Calculated properties

Ga2NP (space group R3m) (uniaxially strained by +2% along [1-100]) was studied in WC, where its theoretical band gap equals 0.00 eV.
When unstrained PtMn (P4/mmm) is measured, the band gap is 0 eV (metallic, no gap). CuAu-I-type PtMn (+2.25% equibiaxial strain in (110)) was studied in HSE, where its theoretical band gap equals 0.00 eV.
Y2SSe2 (space group Immm) (+3% equibiaxial strain in (100)) was studied in r²SCAN, where its volume equals 29.3 Å³ per atom.
Co2PdNi3As3 (space group Amm2) was studied in TM, where its formation energy equals -0.30 eV per atom.
Within HISS, Co2HfSi2 (space group I4/mmm) (-1% equibiaxial strain in (110)) is found to have a volume of 12.6 Å³ per atom.
In experiments on unstrained CrAu4 (Au4X structure, I4/m), the ordered moment is 3.2 μB (for Cr, literature magnetic measurement). Within LDA, CrAu4 (space group C2/m) (+3% equibiaxial strain in (001)) is found to have a density of states within about 0.4 eV of the Fermi level of 0.536 states/eV per atom and a largest spin moment on one atom of 3.407 μB.
ZnCdAl2As2O2 (space group P21) was studied in PBEsol0, where its volume equals 17.1 Å³ per atom.
Within GW (G0W0 from r2SCAN), GaAl3BAs5 (space group R3m) (lattice parameters set to InAl3BAs5 values) is found to have a theoretical band gap of 0.94 eV.
Within HLE16, Ca2Y2AgAuTe6 (space group Amm2) (-1% equibiaxial strain in (001)) is found to have a theoretical band gap of 1.16 eV.
Heusler ScPd2In was studied in HISS, where its theoretical band gap equals 0.00 eV.
MoW2Ru3Ni6 (space group C2/m) was studied in SevenNet-l3i5 (machine-learned potential), where its shear modulus (Hill average) equals 75.90 GPa, its Young's modulus (Hill average) equals 206.5 GPa, its highest zone-centre vibration of the computed cell equals 257.3 cm⁻¹, its energy of mixing from WRuNi2 and MoRuNi2 in the P4/mmm structure equals 0.551 meV/atom, its Poisson's ratio (Hill average) equals 0.360 and its longitudinal speed of sound in a polycrystal equals 5.367 km/s.
Within GGA-PBEsol, LaRuCoB2 (space group I-4m2) is found to have a volume of 14.2 Å³ per atom.